LiPbTiH6 (space group #129) by AM05 => net magnetic moment μ 0.09 μB/atom
copper silver selenide (AgCuSe) (space group #129), +0.5% [110] uniaxial strain by PET-OMAD-S (machine-learned potential) => volume per atom 16.8 A^3/atom [experimental value: unstrained AgCuSe (Pmmn): volume = 17.57 Å³/atom (diffraction)]
Ba3O2S (space group I4/mmm) by PW91 => calculated Eg^dir 1.877 eV
lithium manganese(III) oxide (LiMnO2) (space group #70), -2.25% biaxial strain in (001), no Poisson relaxation by GGA-PBEsol (remark: doubtful) => electron band mass 1.62 m₀